Calculated properties

Calculations on In3GaSbP3 (R3m) (-1% biaxial strain in the (0001) plane) with LDA (remark: without LO-TO splitting) yield a highest zone-center phonon of 319 cm⁻¹.

With PET-OMat-S (machine-learned potential), we obtain for SnGe (C2/m) (+3% biaxial strain in the (010) plane) (remark: without LO-TO splitting) a highest zone-center phonon of 148 cm⁻¹.

With LDA, we obtain for SrCaSbI (Pmmm) (remark: without LO-TO splitting) a highest zone-center phonon of 176 cm⁻¹.

Calculations on monoclinic digallium trisulfide (No. 9) with r2SCAN (remark: without LO-TO splitting) yield a highest zone-center phonon of 405 cm⁻¹. Experiment gives Ga2S3 (Cc) a highest zone-centre phonon of 411 cm⁻¹ (powder, infrared spectroscopy).

With optB88-vdW, we obtain for tetragonal sodium antimonide NaSb (No. 123) (on the lattice of NaBi) (remark: without LO-TO splitting) a highest zone-center phonon of 158 cm⁻¹.

Calculations on tetragonal cadmium dichloride (CdCl2) (No. 115) with PBE+D3(BJ) (remark: without LO-TO splitting) yield a highest zone-center phonon of 237 cm⁻¹.

Calculations on tetragonal thorium palladium silicide ThPd2Si2 (No. 139) (+0.8% biaxial strain in the (001) plane) with PBEsol (remark: without LO-TO splitting) yield a highest zone-center phonon of 420 cm⁻¹.

Calculations on 4H-copper (No. 194) (+0.5% uniaxial strain along [11-20]) with LDA (remark: without LO-TO splitting) yield a highest zone-center phonon of 275 cm⁻¹.

With PBEsol, we obtain for low quartz (silicon(IV) oxide) (-1% uniaxial strain along [0001]) (remark: without LO-TO splitting) a highest zone-center phonon of 1138 cm⁻¹. Experimentally, unstrained SiO2 (P3221) has a highest zone-centre phonon of 1157 cm⁻¹ (1.5 K, infrared reflectivity fit).

Calculations on an isolated sheet of boron antimonide (BSb) with LDA (remark: without LO-TO splitting) yield a highest zone-center phonon of 734 cm⁻¹.

Calculations on Pr2CoTiO6 (Fm-3m) with PET-OMat-S (machine-learned potential) (remark: without LO-TO splitting) yield a highest zone-center phonon of 869 cm⁻¹.

Calculations on rhombohedral scandium orthoaluminate (ScAlO3) (No. 161) with PBE (remark: without LO-TO splitting) yield a highest zone-center phonon of 683 cm⁻¹.